DFT results

With r2SCAN, we obtain for a Cr dopant on a Cu site in L11 PtCu (1/16 substitution) a substitution energy E_sub of -0.17 eV. With r2SCAN, we obtain for a neutral missing Nb atom (4-fold site) in Nb3Ge2 (space group P4/mbm) (30-atom simulation cell) a mean outward displacement of first-shell atoms from the defect site of -0.148 angstrom and a max. displacement of host atoms of 0.155 angstrom. Calculations on WSn3S5Se3 (space group Cm) with r2SCAN yield a N(E) within ~0.4 eV of EF of 0.387 states/eV per atom. Calculations on the (010) surface of Cs2Se (space group Fdd2) (4.8 Å film) with HSE06 yield an electron affinity (EA) of 0.88 eV. With LDA, we obtain for the (001) surface of Cr2Ta2C3 (space group C2/m) (9.7 Å film) a N(E) within ~0.2 eV of EF of 0.592 states/eV per atom, a spin polarization near the Fermi level of -16.02 % and a max. atomic spin moment ms of 0.827 μB. With LDA, we obtain for CaCdPb (space group P-62m) (remark: doubtful: it includes the strain energy of another functional's geometry) a formation enthalpy of -0.47 eV atom⁻¹. With mBEEF, we obtain for the (110) surface of Hf3Pd5 (space group P4/mmm) (4.8 Å film) a N(E) within ~0.2 eV of EF of 0.797 states/eV per atom. Calculations on the (11-20) surface of Sc4SnBiN2 (space group P-6m2) (5.0 Å film) with r2SCAN+D3(BJ) yield an electron work function of 3.40 eV. Calculations on an Au dopant on a Pb site (next to 5 Se and 1 Te) in ordered PbSe0.4Te0.6 (space group Fmmm) (1/15 substitution) with SCAN+rVV10 (remark: doubtful: it includes the strain energy of another functional's geometry) yield a substitution energy E_sub of 1.84 eV. With LDA, we obtain for the (100) facet of Y2Sc2Ge2N (space group I4/mmm) (10.6 Å slab) a calculated bandgap of 0.00 eV. Calculations on a neutral missing F atom (site 1 of 3) in a sheet of In3SeF7 (vs. pure elements, 33 atoms/cell) with LDA yield an E_form of 4.86 eV. Calculations on the (100) facet of Ti4N3 (space group I4/mmm) (4.2 Å slab) with PBEsol yield a N(E) within ~0.2 eV of EF of 0.554 states/eV per atom. With OFR2, we obtain for a neutral missing Se atom (site 2 of 3) in TaWSSe3 (space group P-6m2) (vs. pure elements, 36 atoms/cell) (remark: doubtful: it includes the strain energy of another functional's geometry) an E_form of 2.37 eV. Calculations on the (11-20) facet of CsMnInCl6 (space group P312) (9.8 Å slab) with vdW-DF2 yield an electron affinity (EA) of 4.66 eV. Calculations on a neutral F vacancy in Cs2CdNiF6 (space group Fm-3m) (30-atom cell) with DD-r2SCANH (remark: not the ground state) yield a calculated largest eigenvalue gap in the neighborhood of the Fermi level of 3.994 eV, a calculated HOMO-LUMO energy gap ΔEHL of 1.861 eV, a total spin magnetic moment of the cell of 5 μB and a max. atomic spin moment ms of 1.849 μB. Calculations on the (110) surface of Sc5ZrIn4 (space group P4/mmm) (7.0 Å film) with PBEsol yield a surface energy σ of 1.22 J/m2. Calculations on the (010) surface of Cu2SiS2Se (space group Imm2) (16.5 Å film) with mBEEF yield an electron affinity (EA) of 4.11 eV. With LDA, we obtain for a Sc dopant on a Ca site (next to 4 Ag and 4 Zn) in Ca3Ag2Zn (space group P4/mmm) (1/12 substitution) a N(E) within ~0.4 eV of EF of 0.685 states/eV per atom. Calculations on a Na dopant on a Sn site in rutile SnO2 (space group P4_2/mnm) (12.5% Na-doped) with HSE06 (remark: doubtful) yield a calculated largest eigenvalue gap in the neighborhood of the Fermi level of 0.773 eV. In experiments on undoped SnO2 (rutile, P42/mnm), the band gap is 3.8 eV (powder, UV-vis-NIR diffuse reflectance). With PBEsol, we obtain for Ti4Mo3 (space group R-3m) an elastic stiffness coefficient c33 of 212.2 GPa, an elastic stiffness coefficient c44 of 49.77 GPa, a Poisson's ratio νH in the Hill approximation of 0.392, a longitudinal wave velocity of the polycrystalline aggregate of 5.631 km/s, a shear sound speed (polycrystalline) of 2.378 km/s and a ΘD (elastic) of 320.5 K. With PBEsol, we obtain for a neutral missing C atom in Hf4AuC2S (space group P-6m2) (32-atom simulation cell) a mean outward displacement of first-shell atoms from the defect site of 0.062 angstrom and a max. displacement of host atoms of 0.087 angstrom. Calculations on the (100) facet of La6AgGa (space group I4/mmm) (13.3 Å slab) with PBEsol yield a calculated bandgap of 0.00 eV. With mBEEF, we obtain for the (001) facet of La2GaTe (space group Cmcm) (8.7 Å slab) (remark: doubtful: it includes the strain energy of another functional's geometry) a surface energy σ of 0.79 J/m2. Calculations on CaAgF3 (space group R3c) with SevenNet-l3i5 (machine-learned potential) yield a shear modulus (VRH average) of 17.47 GPa, a Hill-averaged Young's modulus of 47.54 GPa, an elastic stiffness coefficient c11 of 93.01 GPa, an elastic stiffness coefficient c12 of 57.00 GPa, an elastic stiffness coefficient c13 of 44.99 GPa and an elastic stiffness coefficient c33 of 57.61 GPa. Calculations on the (100) facet of Ag2HgSiSe4 (space group I-42m) (5.8 Å slab) with HSE06 yield an E_vac − E_VBM of 6.19 eV. With HISS, we obtain for P substituting for B in W2B (space group I4/mcm) (1 in 8) a N(E) within ~0.4 eV of EF of 0.383 states/eV per atom. With r2SCAN, we obtain for a F dopant on an O site (next to 2 W) in WTiO4 (space group Pmc2_1) (1/16 substitution) (remark: doubtful: the average over energy may be far from the value at the Fermi level itself, and can even change the other way) a N(E) within ~0.4 eV of EF of 0.314 states/eV per atom. With PBEsol, we obtain for the (100) facet of InGa3Al2N6 (space group C2) (9.6 Å slab) an electron affinity (EA) of 4.30 eV. With PBEsol, we obtain for the (100) facet of Rh2O3(II)-type Fe2O3 (13.8 Å slab) (remark: doubtful) a surface energy σ of 1.03 J/m2. As measured, Fe2O3 (R-3c) has a mean surface energy of 1.357 J/m². With PBEsol, we obtain for MgTiO3 (space group P-1) a lowest zone-center optical phonon frequency (negative if imaginary) of 138.1 cm⁻¹. Calculations on Ca2CrNbO6 (space group P2_1/c) with PET-OMat-S (machine-learned potential) (remark: not the ground state) yield a shear modulus (VRH average) of 92.97 GPa, a Hill-averaged Young's modulus of 233.7 GPa, a Poisson's ratio νH in the Hill approximation of 0.257, a longitudinal wave velocity of the polycrystalline aggregate of 7.979 km/s, a shear sound speed (polycrystalline) of 4.566 km/s and a ΘD (elastic) of 660.5 K. With HSE06, we obtain for the (10-10) surface of Sc6RhAs2 (space group P-62m) (12.7 Å film) (remark: doubtful: it includes the strain energy of another functional's geometry) a surface energy σ of 0.85 J/m2.